| crystal | symmetry | functional | result | experiment |
|---|---|---|---|---|
| ErS | Fm-3m | r2SCAN | average volume per atom 20.1 Å3/atom | volume 20.15 Å³/atom (diffraction) |
| triclinic C30H37NO6 | P1 | r2SCAN+rVV10 | average volume per atom 8.1 Å3/atom | - |
| monoclinic KAgHfSe2S | P21/m | HSE06 | theoretical minimum direct band gap 1.78 eV; bandgap calculated with spin–orbit coupling (SOC) 1.63 eV; theoretical lowest direct energy gap with spin–orbit effects 1.72 eV | - |
| C9H13Cl2N3O4PtS | P-1 | r2SCAN+rVV10 | mean net atomic charge of Cl from Bader analysis -0.55 e | - |